ThSi2-type YSi2 (I41/amd) (+1.5% uniaxial strain along [100]) was studied in r²SCAN, where its atomic volume equals 19.3 Å^3/atom. In experiments on unstrained YSi2 (P6/mmm), the volume is 17.71 Å³/atom (diffraction).

Ga2AlAsSb2 (P3m1) was studied in r²SCAN, where its atomic volume equals 27.0 Å^3/atom.

BiCdK3MgO6 (C2, No. 5) was studied in HSE, where its computed Eg^dir equals 3.080 eV.

Within MACE-MPA-0 (machine-learned potential), NiPd2Sc3 (P4/mmm, No. 123) is found to have an atomic volume of 17.4 Å^3/atom.

InGa4BAs6 (P3m1) was studied in PET-MAD-S 1.6+D3(BJ) (machine-learned potential), where its lowest optical-branch frequency at the BZ center (negative for an imaginary mode) equals 36.62 cm⁻¹.

Al3Cu2Pt (Cmmm, No. 65) was studied in DFT-LDA, where its computed bandgap energy equals 0.00 eV.

Within AM05, Ag3Al2Cu (P3m1, No. 156) is found to have an atomic volume of 15.6 Å^3/atom.

FrK2F3 (P-3m1) (+1.2% uniaxial strain along [0001]) was studied in HSE (remark: without LO-TO splitting), where its highest phonon wavenumber at q = 0 (without LO–TO splitting) equals 264 cm⁻¹.

Within HSE, Sc4InN5 (I4/m) is found to have a unit-cell parameter a of 7.151 Å, a cell length c of 4.515 Å, a ρ_calc of 5.246 g cm⁻³ and a nearest-neighbor distance averaged over all atoms of 2.204 Å.

Within DFT-LDA, Au7Ga (Fm-3m, No. 225) (remark: doubtful: it includes the strain energy of another functional's geometry) is found to have a heat of formation of -0.03 eV/atom.

chalcopyrite AgGaSe2 (I-42d) (+0.8% uniaxial strain along [110]) was studied in GGA-PBEsol, where its lowest optical-branch frequency at the BZ center (negative for an imaginary mode) equals 24.58 cm⁻¹.

N2O2Se3 (C2/c, No. 15) was studied in r2SCAN+D3(BJ), where its arithmetic mean of the Voigt and Reuss shear moduli equals 7.17 GPa, its VRH Young's modulus equals 18.77 GPa and its Poisson's ratio (Hill) equals 0.309.

Al2CCa6 (C2/m, No. 12) (on the lattice of Ca6Al2O) was studied in GGA-PBEsol, where its density of states within about 0.2 eV of the Fermi energy equals 1.103 states/eV per atom.

Within TM, RuPt2Zn (I-4m2) is found to have a density of states within about 0.2 eV of the Fermi energy of 0.947 states/eV per atom and a mean Fermi velocity ⟨vF⟩ of 2.050 10⁵ m/s.

GeO8Sb2Sr (C2/m, No. 12) was studied in GGA-PBEsol, where its atomic volume equals 14.2 Å^3/atom.

Within GGA-PBEsol, MgCuAgHfTe4 (I-4) is found to have a heat of formation of -0.36 eV/atom.

Al2IrPt (Cmme, No. 67) was studied in HSE, where its density of states within about 0.2 eV of the Fermi energy equals 0.359 states/eV per atom.

Within r²SCAN, FeNb5 (Cmmm, No. 65) is found to have a lowest optical-branch frequency at the BZ center (negative for an imaginary mode) of 150.9 cm⁻¹.

Within DD-RSH-CAM, r-boron nitride (+1% biaxial strain in the (0001) plane) is found to have a computed Eg^dir of 7.201 eV. Experimentally, BN (hexagonal (layered), P63/mmc) has a smallest direct gap of 6.42 eV (film, 300 K, photocurrent excitation spectroscopy).

Within PBEsol+SOC, Zr2Fe2Sn (Cmmm) is found to have a net magnetization of 0.31 μB per atom.

Within AM05, CdIO2Sb (P2_1/m, No. 11) is found to have a K0 of 61 GPa.

Within r²SCAN, CuLa3 (P4/mmm, No. 123) is found to have an atomic volume of 30.6 Å^3/atom.

Within DFT-LDA, Br2CdFTl (P2_1/m, No. 11) (remark: doubtful: it includes the strain energy of another functional's geometry) is found to have a heat of formation of -1.39 eV/atom.

Within DFT-LDA, NbV3Ni8 (Immm) is found to have a density of states within about 0.4 eV of the Fermi energy of 0.780 states/eV per atom.